Task: estimate the PET-MAD-S 1.6 (machine-learned potential) result for a neutral H interstitial in Pt8Cu (I4/mmm) (27-atom cell, Pt-rich).
Answer: formation energy 0.56 eV

Q: What does r²SCAN give for a substitutional silicon impurity at the arsenic site in tetragonal ZnAg2AsS4 (I-4, no. 82) (substituted fraction x = 1/4) (remark: doubtful: the cells may differ in a second way, such as a distortion that only some of them made, so their differences needn't come from the stated change)?
A: The substitution energy is -2.88 eV.

Q: What does r²SCAN give for a substitutional rhenium impurity at the magnesium site in wolframite-type magnesium wolframate (P2/c, no. 13) (substituted fraction x = 1/4)?
A: The substitution energy is 6.69 eV.

Task: estimate the WC result for a neutral vacancy on the oxygen sublattice (next to 1 Ge and 2 Si) in orthorhombic ordered Si0.5Ge0.5O2 (Cmmm, no. 65) (24-atom cell, chemical potentials of the pure elements) (remark: doubtful: it includes the strain energy of another functional's geometry).
Answer: formation energy 4.69 eV

Task: estimate the PBEsol result for the (100) surface of Ga5N2P2As (Imm2) (5.5 Å film).
Answer: surface energy 0.99 J/m²

Q: What does r2SCAN+rVV10 give for neutral interstitial hydrogen in orthorhombic MoNbV2Te8 (Pmm2, no. 25) (supercell of 24 atoms)?
A: The largest shift of a host atom is 0.090 Å.

Task: estimate the HSE06 result for a substitutional iridium impurity at the nickel site in a sheet of NiS2 (nickel disulphide) (substituted fraction x = 1/8).
Answer: calculated widest gap near the Fermi level 1.669 eV and calculated gap between filled and empty levels 0.000 eV

Q: What does r²SCAN give for a substitutional tellurium impurity at the phosphorus site in tetragonal SnHg2SiP4 (I-4, no. 82) (substituted fraction x = 1/16) (remark: doubtful)?
A: The substitution energy is 0.95 eV.

Q: What does r2SCAN+SOC give for an orthorhombic Rh2Ge(100) slab (Pnma, no. 62) (5.4 Å thick)?
A: The density of states within about 0.2 eV of the Fermi level is 0.792 states/eV per atom.

Q: What does DD-r2SCANH give for a substitutional phosphorus impurity at the nitrogen site (7-fold site) in monoclinic Sr3Li4Si2N6 (C2/m, no. 12) (substituted fraction x = 1/18)?
A: The calculated widest gap near the Fermi level is 3.847 eV and the calculated gap between filled and empty levels is 3.847 eV.

Task: estimate the PBEsol result for a cubic PdMoTiZr(110) slab (F-43m, no. 216) (9.1 Å thick).
Answer: surface energy 2.19 J/m²

Task: estimate the r²SCAN result for orthorhombic BiCuTe3 (Cmc2_1, no. 36).
Answer: calculated band gap 0.34 eV

Q: What does r2SCAN+D3(BJ)+SOC give for the neutral silicon self-interstitial in tetragonal PtIrCaSi2 (P4/nmm, no. 129) (30-atom cell, chemical potentials of the pure elements) (remark: doubtful: it includes the strain energy of another functional's geometry)?
A: The formation energy is 2.64 eV.

Q: What does HSE06 give for cubic NiRh3 (Pm-3m, no. 221) (remark: doubtful: it includes the strain energy of another functional's geometry)?
A: The formation energy is -0.04 eV per atom.

Q: What does vdW-DF-cx give for a sheet of Ti2Sn3S6Se4 (C2/m) (1 layer)?
A: The calculated band gap is 0.00 eV.

Q: What does BLYP give for a monoclinic ordered CdS0.75Te0.25(010) slab (Cm, no. 8) (6.4 Å thick)?
A: The electron affinity is 3.55 eV.

Q: What does rVV10 give for a neutral vacancy on the tellurium sublattice (site 3 of 3) in trigonal ordered HfSe1.4Te0.6 (P3m1, no. 156) (supercell of 45 atoms)?
A: The density of states within about 0.4 eV of the Fermi level is 0.319 states/eV per atom.

Task: estimate the r2SCAN+SOC result for the (11-20) surface of SrTiSn3 (P63/mmc) (13.8 Å film).
Answer: calculated band gap 0.00 eV

Q: What does TASK give for a neutral vacancy on the silicon sublattice (site 1 of 2) in tetragonal ScSi2TaO8 (I-4, no. 82) (supercell of 48 atoms)?
A: The calculated gap between filled and empty levels is 1.371 eV.

Q: What does r²SCAN give for a substitutional hafnium impurity at the niobium site in tetragonal NbAsO5 (niobyl arsenate) (P4/n, no. 85) (substituted fraction x = 1/4)?
A: The lattice constant a is 6.616 Å, the lattice constant c is 4.090 Å, the mean distance from the doped site to its 5 nearest neighbours is 2.046 Å and the change in volume per atom is 1.607 %.

Q: What does r2SCAN+SOC give for a neutral vacancy on the silver sublattice (site 1 of 4) in monoclinic AlAg2 (Cm, no. 8) (36-atom cell, Al-rich growth conditions) (remark: doubtful: it includes the strain energy of another functional's geometry)?
A: The formation energy is 0.73 eV.

Q: What does r2SCAN+SOC give for hexagonal PbAgLa (P6_3mc, no. 186) (remark: doubtful: it includes the strain energy of another functional's geometry)?
A: The formation energy is -0.64 eV per atom.

Q: What does HSE06@PBE give for a neutral vacancy on the oxygen sublattice in β-cristobalite silicon(IV) oxide (I-42d, no. 122) (supercell of 24 atoms)?
A: The calculated widest gap near the Fermi level is 6.877 eV and the calculated gap between filled and empty levels is 6.877 eV.
As measured, undoped SiO2 (phase not stated) has a band gap of 9.0 eV (indirect).

Task: estimate the PBEsol result for the (10-10) surface of Ca2MgIn6 (P-3m1) (11.1 Å film) (remark: doubtful).
Answer: density of states within about 0.2 eV of the Fermi level 0.403 states/eV per atom

Q: What does r²SCAN give for a neutral vacancy on the barium sublattice (next to 4 Cu and 12 Ga) in tetragonal Ga7CuBa2 (P4mm, no. 99) (30-atom cell, chemical potentials of the pure elements)?
A: The formation energy is 3.54 eV.

Task: estimate the PBEsol result for tetragonal HfCs2Br4ClI (I4mm, no. 107).
Answer: elastic constant C33 16.24 GPa, elastic constant C44 7.36 GPa, highest zone-centre vibration of the computed cell 291.2 cm⁻¹, energy of mixing from Cs2HfBr5I and Cs2HfCl5I in the I4mm structure 1.285 meV/atom, Poisson's ratio (Hill average) 0.264 and longitudinal speed of sound in a polycrystal 1.966 km/s

Task: estimate the r²SCAN result for cubic Ca3PCl3 (Pm-3m, no. 221).
Answer: volume 26.3 Å³ per atom
Experiment gives it a volume of 26.22 Å³/atom (diffraction).

Q: What does HSE06 give for a neutral manganese-on-iron antisite defect in cubic Fe4ZnMnO8 (F-43m, no. 216) (28-atom cell, chemical potentials of the pure elements) (remark: doubtful: it includes the strain energy of another functional's geometry)?
A: The formation energy is -0.81 eV.

Task: estimate the r²SCAN result for monoclinic Ti3Zr2Ge4 (P2_1/c, no. 14).
Answer: formation energy -0.90 eV per atom

Q: What does r2SCAN+SOC give for a substitutional gold impurity at the palladium site in B2 PdSc (substituted fraction x = 1/16)?
A: The density of states within about 0.4 eV of the Fermi level is 0.641 states/eV per atom.

Q: What does HSE06 give for a neutral vacancy on the nickel sublattice (12-fold site) in tetragonal In2Ni6C (P4/mmm, no. 123) (36-atom cell, chemical potentials of the pure elements) (remark: doubtful: it includes the strain energy of another functional's geometry)?
A: The formation energy is 0.63 eV.

Task: estimate the r2SCAN+D3(BJ)-ATM result for InAlTe3 (Cmc21).
Answer: volume 32.6 Å³ per atom